At the SevenNet-l3i5 (machine-learned potential) level, the (001) surface of pyrite-type PtSb2 in Pa-3 (6.5 Å film) shows a specific surface energy of 0.57 J/m². At the GGA-PBE level, the (100) surface of TiPtSi2 in Pmn21 (6.0 Å film) shows a workfunction of 4.64 eV. At the SCAN level, Hf5TiCr2N8 in I4/mmm (remark: doubtful: it includes the strain energy of another functional's geometry) shows a mixing energy relative to Ti3CrN4 and Hf3CrN4 in the P4/mmm structure of 98.56 meV per atom. In the lab, MnWO4 (P2/c) shows a volume of 11.58 Å³/atom (diffraction). According to PET-OMat-S (machine-learned potential), manganese tungstate in #13 has a V/N of 12.2 Å^3/atom. At the GGA-PBEsol level, Ag8KRbTe3Se3 in #25 shows a N(E) within ~0.4 eV of E_F of 0.344 states/eV per atom and a mixing energy relative to K2Ag8Te3Se3 and Rb2Ag8Te3Se3 in the Pmm2 structure of 1.309 meV per atom. According to RPBE, SnSiGe4N8 in #12 has a hole effective mass m_h* harmonically averaged over directions of 0.791 m_e. According to PBE+D3(BJ), a sheet of InGaSe2 in P3m1 (2 layers) has an IP of 5.67 eV. According to SevenNet-0 (machine-learned potential), a neutral zinc vacancy (next to 3 Se and 1 Te) in ordered ZnSe0.5Te0.5 in #156 (36-atom cell, from the pure elements) has a formation enthalpy of 1.60 eV. At the r²SCAN level, a sheet of Bi2AsSbSe3Te3 (remark: doubtful: it includes the strain energy of another functional's geometry) shows an alloy formation energy referenced to the corresponding Bi3SbSe3Te3 and As3SbSe3Te3 sheets of 11.72 meV per atom. At the GGA-PBE level, the (001) face of PdNi intermetallic in #59 (21.6 Å film) shows a workfunction of 4.63 eV. According to GGA-PBE, a (101) film of BaZn2As2 (about 8 Å thick (on the ordered crystal's own axes)) has an IP of 4.42 eV. When SnSe2 (P-3m1) is measured, the electron affinity is 5.18 eV (n-type). At the GGA-PBE level, the (110) face of tin diselenide in #122 (13.4 Å film) shows an E_vac − E_CBM of 4.94 eV. At the GGA-PBE level, the (010) surface of marcasite FeTe2 in Pnnm (12.5 Å film) (remark: doubtful) shows a density of states at the Fermi energy of 0.571 states/eV per atom. According to GGA-PBE, TiHfSrBaO6 in #216 (remark: doubtful: the cell and its end members may not have kept one structure) has a mixing energy relative to BaSrTi2O6 and BaSrHf2O6 in the R3m structure of 5.520 meV per atom. At the GGA-PBEsol level, the (11-20) face of nickel germanide in #166 (8.4 Å film) shows a mean nearest-neighbor separation of 2.392 Å, a slab thickness between the outermost nuclei of 7.139 Å and a shortest nearest-neighbor distance of 2.272 Å. At the GGA-PBEsol level, a lithium-on-zinc substitution (site 3 of 3) in ordered Mg0.4Zn0.6O in #8 (1 in 9) (remark: doubtful: it relaxed to a cell whose proportions differ from the given one's by over 8%) shows a substitution energy E_sub of 0.73 eV. According to MACE-MPA-0 (machine-learned potential), the (001) face of iron monoboride in #62 (3.9 Å film) has a specific surface energy of 2.81 J/m². According to LDA, a sheet of 1T-hafnium diselenide (2 layers) (remark: doubtful: the gap is so narrow that the bands may be inverted) has a hole effective mass m_h* harmonically averaged over directions of 0.167 m_e. At the GGA-PBE level, P substituting for C (site 3 of 10) in TiSiC2 in Cm (1 in 20) shows a M_tot per cell of 1 μB and a highest spin magnetic moment among all atomic sites of 0.101 μB. At the PET-OMat-S (machine-learned potential) level, the (0001) face of ilmenite lithium niobate (4.7 Å film) shows a specific surface energy of 0.23 J/m². According to RPBE, a neutral oxygen vacancy (next to 2 Ge and 1 Si) in ordered Ge0.5Si0.5O2 in #65 (under -1.5% of biaxial strain in the (001) plane ({001} on the underlying tetragonal axes), 24-atom cell, from the pure elements) (remark: doubtful: it includes the strain energy of another functional's geometry) has a formation enthalpy of 4.02 eV. According to LDA, Ga substituting for Zn (6-fold site) in AgZn2 in P63/mmc (4.17% Ga) (remark: doubtful: the k-mesh, or the interpolation on it, may be too coarse) has a N(E) within ~0.4 eV of E_F of 0.191 states/eV per atom. According to RPBE, the (100) face of argutite (germanium dioxide) (11.2 Å film) (remark: doubtful: it includes the strain energy of another functional's geometry) has a specific surface energy of 0.52 J/m². According to r²SCAN, the (0001) surface of Rh2O3 in R-3c (6.9 Å film) has an IP of 5.02 eV. Experimentally, Bi (phase not stated) has a mean surface energy of 0.55 J/m² (523 K, approximate value). According to PET-OMAD-S (machine-learned potential), the (11-20) face of alpha-bismuth (9.2 Å film) has a specific surface energy of 0.34 J/m². At the r2SCAN+rVV10 level, W2Re2S4TeSe3 in Pm (remark: doubtful: it includes the strain energy of another functional's geometry) shows a ΔH_f of -0.46 eV per atom. At the LDA level, the (001) face of CaGe (calcium germanide) in #63 (7.9 Å film) shows a N(E) within ~0.2 eV of E_F of 0.471 states/eV per atom. According to optB86b-vdW, a neutral Y vacancy in fergusonite YNbO4 in C2/c (24-atom cell) has a M_tot per cell of 2.996 μB and a highest spin magnetic moment among all atomic sites of 0.449 μB. According to GGA-PBEsol, the (110) face of TiRhCoAl intermetallic in #99 (4.2 Å film) has a specific surface energy of 1.98 J/m². At the GGA-PBE level, the (100) face of W4BO in #119 (4.4 Å film) shows a specific surface energy of 1.85 J/m². According to MACE-MPA-0 (machine-learned potential), YScTa2O8 (yttrium scandium tantalum oxide) in #1 has a shear modulus (VRH average) of 76.30 GPa, a modulus of elasticity (Hill average) of 199.7 GPa, a highest zone-center phonon frequency of the computed cell of 778.6 cm-1 and a mixing energy relative to YTaO4 and ScTaO4 in the P21 structure of 7.038 meV per atom. At the GGA-PBEsol level, a neutral oxygen vacancy (site 1 of 4) in ScLuSi2O7 in #5 (33-atom cell, from the pure elements) shows a formation enthalpy of 6.01 eV.